Simulation summary

Hg₃ZnS₄ [P4̄3m], antimony substituting for zinc (SbZn), 1 in every 4 substituted by GGA-PBEsol -> energy of substitution 2.5 eV
B31 rhodium germanide(001) slab, 9.7-Å-thick slab by r²SCAN (remark: doubtful: it includes the strain energy of another functional's geometry) -> specific surface energy 1.7 J m-2
Co₃Pt₅(110) slab [P4/mmm], 5.7-Å-thick slab by MEAM (force field) -> specific surface energy 2.3 J m-2
LaO2 [Immm], (100) surface, 11.1 Å film by HSE -> specific surface energy 1.2 J m-2
ZrCu₂Sn [P6₃/mmc] by GGA-PBEsol -> calculated band gap 0.0 eV
YWN3 [C2/c], (001) surface, 8.7 Å film by GGA-PBEsol -> VBM depth below vacuum 5.6 eV
FePd₅(010) slab [Cmmm], 11.4-Å-thick slab by r²SCAN -> magnetic moment 0.9 Bohr magnetons per atom
Ba₂ZrSnO₆ [P4/mmm], neutral vacancy on the oxygen sublattice (VO) (next to 2 Zr), 30-atom supercell by GGA-PBEsol -> calculated largest energy gap near the Fermi level 2.875 eV, calculated occupied-unoccupied gap 0.079 eV; vs measured: undoped BaZr0.5Sn0.5O3 (alloy, Pm-3m): band gap 4.2 eV (UV-vis diffuse reflectance at room temperature)
V₅Pd(010) slab [C2/m], 9.1-Å-thick slab by r²SCAN -> avg. NN distance r_NN 2.468 Å, extent of the slab's atomic coordinates along the surface normal 7.735 Å, smallest interatomic separation 2.292 Å
HfTaS₂Se₂ [C2/m], isolated sheet, 2-layer slab by DFT-LDA -> density of electronic states g(E) within roughly 0.2 eV on either side of the Fermi level 0.399 states/eV per atom
V₄Mo₅(110) slab [I4/mmm], 12.9-Å-thick slab by r²SCAN -> work function φ 4.6 eV
Cu₂HgSiSeTe₃(010) slab [Cm], 8.5-Å-thick slab by DFT-LDA (remark: doubtful: the cells may differ in a second way, such as a distortion that only some of them made, so their differences needn't come from the stated change) -> calculated band gap 1.0 eV
Mg₂ScZn(100) slab [I4/mmm], 11.3-Å-thick slab by GGA-PBEsol (remark: doubtful) -> density of electronic states g(E) within roughly 0.2 eV on either side of the Fermi level 0.773 states/eV per atom
CsCl-type RhIn [Pm3̄m] by MS1 -> density of electronic states g(E) within roughly 0.4 eV on either side of the Fermi level 0.507 states/eV per atom
Pu2TaRh9 [P-3m1], (0001) surface, 13.6 Å film by GGA-PBEsol -> density of electronic states g(E) within roughly 0.2 eV on either side of the Fermi level 2.893 states/eV per atom
CsNa₂Bi [R3̄m], neutral vacancy on the bismuth sublattice (VBi), 32-atom supercell, referenced to the pure elements by MACE-MPA-0 (machine-learned potential) -> formation enthalpy 2.2 eV